Computed values

When ZrSi (Pnma) is measured, the formation enthalpy is -37 kcal/mol (FeB type, 298 K).
Task: estimate the revPBE result for α-ZrSi.
Answer: formation energy -0.92 eV per atom

In the lab, AlP (F-43m) shows a formation enthalpy of -39.8 kcal/mol, or -0.863 eV/atom (298 K).
Task: estimate the PBE0 result for zincblende AlP [F-43m, cubic].
Answer: formation energy -0.75 eV per atom

Task: estimate the PBE+U result for scacchite (MnCl2).
Answer: atomic volume 27.7 A^3/atom

Q: What does GGA-PBE give for PbCl2-type ThS2 [Pnma, orthorhombic]?
A: The computed E_gap is 1.04 eV.

Task: estimate the revPBE result for monoclinic Eu2W3O12 [C2/c, monoclinic].
Answer: length of lattice vector a 7.912 Å, length of lattice vector b 11.876 Å, length of lattice vector c 11.772 Å and ∠(a, c) 110.15 deg

When Ca2MgSi2O7 (P-421m) is measured, the bulk modulus is 93.5 GPa (powder, synchrotron X-ray diffraction).
Q: What does revPBE+D3 give for Ca2MgSi2O7 [P-421m]?
A: The bulk modulus is 90 GPa.

As measured, Ag5SbS4 (Cmc21) has a = 7.84, b = 12.47, c = 8.54 Å (diffraction, on the paper's own axes).
Task: estimate the r²SCAN result for Ag5SbS4 [Cmc21].
Answer: length of lattice vector b 12.395 Å and length of lattice vector c 8.790 Å

Task: estimate the r2SCAN+D4 result for CoPS3 [C2/m].
Answer: longitudinal wave velocity v_l 4.53 km s⁻¹, shear wave velocity 2.63 km s⁻¹ and Θ_D 282 K

Experimentally, Mg (P63/mmc) has a = 3.209, c = 5.211 Å (hcp, 298 K, average of several determinations).
Q: What does optB88-vdW give for hcp Mg [P63/mmc]?
A: The length of lattice vector a is 3.173 Å and the length of lattice vector c is 5.223 Å.

In the lab, HgGa2Se4 (I-4) shows a = 5.715, c = 10.78 Å (defect chalcopyrite, 298 K).
Task: estimate the LDA result for defect chalcopyrite HgGa2Se4.
Answer: length of lattice vector a 5.639 Å and length of lattice vector c 10.712 Å

Experiment gives CuGaSe2 (I-42d) a = 5.619, c = 11.026 Å (293 K, diffraction).
Task: estimate the MS2 result for chalcopyrite CuGaSe2 [I-42d].
Answer: length of lattice vector a 5.592 Å and length of lattice vector c 11.088 Å

Experimentally, Tl2TeI6 (P21/c) has an optical gap of 1.47 eV (optical).
Task: estimate the HSE06 with spin-orbit coupling result for monoclinic Tl2TeI6 [P2_1/c, monoclinic] (r2SCAN+rVV10 optimized structure).
Answer: computed direct gap E_g^dir 1.87 eV